First-principles data

| Compound | Space group | System | expt. | Functional | Remark | Magnetic moment per atom [μ_B/atom] |
|---|---|---|---|---|---|---|
| Heusler MnFe$_{2}$Si | - | -1% biaxial strain in the (001) plane | unstrained MnFe2Si (Fm-3m): saturation moment per atom 0.525 μB (magnetization) | DFT (LDA) | - | 0.75 |
| LaMnSbO6 | P312 | +2% biaxial strain in the (0001) plane, other dimensions held | - | DFT-HSE06 | - | 0.33 |
| Gd$_{2}$ScO$_{2}$ | I4/mmm, no. 139 | - | - | DFT-HSE06 | - | 3.19 |
| Co$_{4}$PtCu | P$\bar{6}$, no. 174 | - | - | DFT-r2SCAN | - | 1.33 |
| NaCuFeTeSe | P3m1 | - | - | DFT-PBEsol | - | 0.73 |
| Fe3As2O8 | P-1 | - | - | DFT-PBEsol | - | 0.92 |
| TiGaO$_{3}$ | R3c, no. 161 | - | - | DFT-HSE06 | - | 0.20 |
| TiFe$_{3}$Tl$_{2}$ | P4/mmm, no. 123 | - | - | DFT-HSE06 | doubtful | 1.18 |